{"compound": "Mn15Si26", "space_group": "I-42d", "method": "BEEF-vdW", "spin moment per Mn atom [μ_B]": 0.16}
{"compound": "hexagonal holmium manganite", "space_group": "P63cm, hexagonal", "method": "r2SCAN+D3", "remark": "4f moments left out", "spin moment per Mn atom [μ_B]": 3.16, "experiment": "ordered moment = 3.1 μB (for Mn, 2 K, neutron powder diffraction)"}
{"compound": "K2Mn(SO4)2·2H2O", "space_group": "P-1, triclinic", "method": "optB86b-vdW", "spin moment per Mn atom [μ_B]": 4.17}
{"compound": "manganese(II) niobate", "space_group": "Pbcn, orthorhombic", "method": "r2SCAN0", "spin moment per Mn atom [μ_B]": 4.28}
{"compound": "Heusler Mn2VGa", "method": "SCAN", "spin moment per Mn atom [μ_B]": 3.31, "spin moment per V atom [μ_B]": 1.95, "experiment": "ordered moment = -1.28 μB (for Mn, 295 K, neutron diffraction at room temperature), ordered moment = 0.7 μB (for V, with roughly 8% anti-site disorder, at 6 K, by neutron diffraction)"}
{"compound": "MnIrSn", "space_group": "F-43m, cubic", "method": "r²SCAN", "spin moment per Mn atom [μ_B]": 3.92}
{"compound": "scacchite (MnCl2)", "space_group": "R-3m", "method": "BEEF-vdW", "spin moment per Mn atom [μ_B]": 4.44}
{"compound": "MnNi", "space_group": "P4/mmm, tetragonal", "method": "rev-vdW-DF2", "spin moment per Mn atom [μ_B]": 2.96, "spin moment per Ni atom [μ_B]": 0.00, "experiment": "MnNi (CuAu type, P4/mmm): ordered moment = 3.8 μB (for Mn, 0 K)"}
{"compound": "orthorhombic terbium manganite", "method": "r2SCAN+rVV10", "remark": "4f moments left out", "spin moment per Mn atom [μ_B]": 3.23, "experiment": "ordered moment = 3.9 μB (single crystal, for Mn, 15 K, neutron diffraction)"}
{"compound": "bismuth manganese trioxide", "space_group": "C2/c, monoclinic", "method": "SCAN", "spin moment per Mn atom [μ_B]": 3.30, "experiment": "BiMnO3 (monoclinic perovskite, C2): ordered moment = 3.2 μB (for Mn, 20 K, neutron powder diffraction)"}
{"compound": "β-manganous sulfide", "method": "vdW-DF2", "spin moment per Mn atom [μ_B]": 3.93, "experiment": "ordered moment = 5 μB (β, zinc blende, for Mn)"}
{"compound": "rutile manganous fluoride", "space_group": "P42/mnm, tetragonal", "method": "optB86b-vdW", "spin moment per Mn atom [μ_B]": 4.14, "experiment": "ordered moment = 5 μB (rutile, for Mn)"}
{"compound": "cubic Cs2KMnF6", "method": "PBE+U", "spin moment per Mn atom [μ_B]": 3.33}
{"compound": "Pb2MnO4", "space_group": "P-421c, tetragonal", "method": "rev-vdW-DF2", "spin moment per Mn atom [μ_B]": 2.33}
{"compound": "pyrophanite (manganese metatitanate)", "method": "rev-vdW-DF2", "spin moment per Mn atom [μ_B]": 3.87, "experiment": "ordered moment = 4.55 μB (powder, for Mn, 4.2 K, neutron diffraction)"}
{"compound": "Mn3B4", "space_group": "Immm, orthorhombic", "method": "GGA-PBE", "spin moment per Mn atom [μ_B]": 1.66, "experiment": "ordered moment = 0.44 μB (powder, for Mn, Mn at 4(g) site, neutron diffraction)"}
{"compound": "barium manganese trioxide", "space_group": "P63mc, hexagonal", "method": "LAK", "spin moment per Mn atom [μ_B]": 2.50, "experiment": "BaMnO3 (hexagonal, P63/mmc): ordered moment = 3 μB (for Mn, 1.8 K)"}
{"compound": "NaMnF3", "space_group": "Pnma", "method": "r²SCAN", "spin moment per Mn atom [μ_B]": 4.21}
{"compound": "tetragonal dimanganese antimonide", "method": "r2SCAN+D3", "remark": "D3 may have made this false", "spin moment per Mn atom [μ_B]": 4.25, "experiment": "ordered moment = 2.13 μB (single crystal, for Mn, single-crystal neutron diffraction extrapolated to 0 K)"}
{"compound": "Ru2MnGe", "space_group": "Fm-3m", "method": "r2SCAN+D3", "spin moment per Mn atom [μ_B]": 3.35, "experiment": "ordered moment = 3.8 μB (for Mn, neutron diffraction)"}
{"compound": "wolframite-type manganese tungsten oxide", "method": "RPBE", "spin moment per Mn atom [μ_B]": 4.06, "experiment": "ordered moment = 4.42 μB (for Mn)"}
{"compound": "cubic MnV2O4", "method": "PBE+D3", "remark": "D3 may have made this false", "spin moment per Mn atom [μ_B]": 3.63, "spin moment per V atom [μ_B]": 1.30, "experiment": "ordered moment = 4.2 μB (for Mn, roughly, at 5 K, by neutron diffraction, on a powder), ordered moment = 1.3 μB (for V, roughly, at 5 K, by neutron diffraction, on a powder)"}
{"compound": "manganese distannide", "space_group": "I4/mcm, tetragonal", "method": "rev-vdW-DF2", "spin moment per Mn atom [μ_B]": 2.57, "experiment": "ordered moment = 2.33 μB (for Mn)"}
{"compound": "L10 platinum manganese", "method": "PBE0", "spin moment per Mn atom [μ_B]": 4.31, "experiment": "ordered moment = 4.3 μB (for Mn, at room temperature)"}